Computed values

According to HSE06+D3, 9R-BaRuO3 in R-3m has a volume of 13.3 Å3/atom. In experiments on BaRuO3 (R-3m), the volume is 13.78 Å³/atom (diffraction).

According to vdW-DF-cx, rock-salt ZrC in Fm-3m has a volume of 12.8 Å3/atom. Experiment gives it a volume of 12.98 Å³/atom (298 K, diffraction).

At the rev-vdW-DF2 level, hexagonal RbSc(SeO3)2 in #186 shows a volume of 16.6 Å3/atom. When RbSc(SeO3)2 (P63mc) is measured, the volume is 16.57 Å³/atom (298 K, diffraction).

According to SCAN, Dy2S3 in Pnma has a volume of 21.2 Å3/atom. As measured, Dy2S3 (Pnma) has a volume of 21.40 Å³/atom (diffraction).

At the r²SCAN-L level, D024 ZrPd3 in P63/mmc shows a volume of 16.3 Å3/atom. Experiment gives ZrPd3 (P63/mmc) a volume of 15.74 Å³/atom (diffraction).

According to rVV10, Ba3Dy2P4S16 in Pbcn has a volume of 25.1 Å3/atom. Experiment gives it a volume of 24.72 Å³/atom (293 K, diffraction).

At the r²SCAN+rVV10 level, hexagonal tungsten tetraboride (WB4) in #194 shows a volume of 8.2 Å3/atom.

At the revPBE+D3 level, CaZn2 in Imma shows a volume of 19.8 Å3/atom.

At the AM05 level, schreibersite (triiron phosphide) shows a volume of 10.6 Å3/atom.

According to r²SCAN+D3, hexagonal PtSn has a volume of 20.0 Å3/atom. In the lab, it shows a volume of 19.91 Å³/atom (diffraction).

According to PBE, L10 titanium monoaluminide has a volume of 16.2 Å3/atom.

According to rVV10, rock-salt uranium(II) oxide has a volume of 15.0 Å3/atom. As measured, UO (Fm-3m) has a volume of 14.89 Å³/atom (diffraction).

According to HSE06+D3, cubic perovskite potassium trifluorocobaltate(II) has a volume of 13.3 Å3/atom. When it is measured, the volume is 13.49 Å³/atom (diffraction).

At the RPBE level, OsAl2 in I4/mmm shows a volume of 14.3 Å3/atom.

At the AM05 level, monoclinic lithium azide (LiN3) in #12 shows a volume of 11.2 Å3/atom.

At the rVV10 level, OsO2 in P42/mnm shows a volume of 11.1 Å3/atom. In the lab, OsO2 (P42/mnm) shows a volume of 10.75 Å³/atom (diffraction).